{"formula": "silver cadmium aluminum telluride (AgCdAlTe3)", "sg": "I-42d", "xc": "r²SCAN", "net spin moment [Bohr magnetons per atom]": 0.00}
{"formula": "lanthanum copper nickel oxide (La7Cu16NiO32)", "sg": "P1", "xc": "r2SCANh", "calculated band gap [eV]": 1.02}
{"formula": "Eu4As2O", "sg": "I4/mmm", "xc": "r²SCAN", "ΔEf [eV atom⁻¹]": -1.86}
{"formula": "intermetallic Y3Cu2Ga", "sg": "P2_1/m", "xc": "r2SCAN+rVV10", "net spin moment [Bohr magnetons per atom]": 0.00}
{"formula": "magnesium rhodium boride (MgRh3B2)", "sg": "P6/mmm", "xc": "r²SCAN", "shear modulus of elasticity [GPa]": 104, "elastic modulus [GPa]": 270}
{"formula": "palladium chromium titanium oxide (PdCrTiO6)", "sg": "P4_2nm", "xc": "r2SCAN+U", "shear modulus of elasticity [GPa]": 88, "elastic modulus [GPa]": 234}
{"formula": "HfTe4", "sg": "P21/m", "xc": "HSE06", "calculated band gap [eV]": 0.61}
{"formula": "V3Cr3C", "sg": "Fd-3m", "case": "(110) surface, no spin", "xc": "r²SCAN", "surface energy σ [J/m²]": 3.35}
{"formula": "orthorhombic InS", "xc": "r2SCAN+rVV10", "atomic volume [Å^3/atom]": 23.7, "observed": "volume 23.29 Å³/atom (diffraction)"}
{"formula": "intermetallic Ti4TaAl3", "sg": "P4/mmm", "xc": "r²SCAN", "equilibrium crystal shape (ECS) elongation": 1, "equilibrium morphology flatness": 1.03, "weighted surface energy of the Wulff shape [J/m²]": 2.064, "5 nm particle formation energy [eV atom⁻¹]": -0.065, "Wadell sphericity of the Wulff polyhedron": 0.94}
{"formula": "intermetallic Ba11Bi10", "sg": "Immm", "xc": "r2SCAN+rVV10", "density ρ [g/cm³]": 6.92, "energy relative to competing phases [meV per atom]": -3, "cohesive energy (E_coh) [eV atom⁻¹]": 3.52, "total density of states (TDOS) at EF [per eV per atom]": 0.11}
{"formula": "BaLu2O4", "sg": "Pnma", "xc": "HSE06", "calculated minimum direct energy gap [eV]": 4.69, "calculated band-gap energy (incl. SOC) [eV]": 4.67}